According to DFT-HSE06, La2O2(C4O4) (C2/m) has a calculated Eg (direct) of 4.28 eV.
At the r2SCAN with independent particles and r2SCAN's gap, at long wavelengths level, Cs2OsWO8 (I-42m) (gap: own, wavelength: 589, thickness: 500) shows a long-wavelength refractive index (IPA) of 2.00 and a zero-frequency birefringence at the independent-particle level of 0.068.
According to DFT-PBEsol, KBa2Ge2Cl (Cmmm) has an intrinsic (phonon-limited) resistivity along the easy transport direction at 300 K of 36.24 μΩ·cm, a ratio of the resistivity along the least conductive direction to that along the most conductive of 19.14, a ρph(77 K) from Ziman's resistivity formula of 13.12 μΩ·cm, a temperature coefficient of resistivity (TCR) due to electron-phonon scattering at 300 K of 0.35 % per K, an electron mean free time in the Drude model at 300 K of 18.2 fs and a PBEsol plasma energy of 1.99 eV.
Experiment gives SnCl2 (Pnma) a volume of 26.49 Å³/atom (diffraction). According to r2SCAN+rVV10, PbCl2-type tin dichloride has a cell volume per atom of 26 Å³/atom.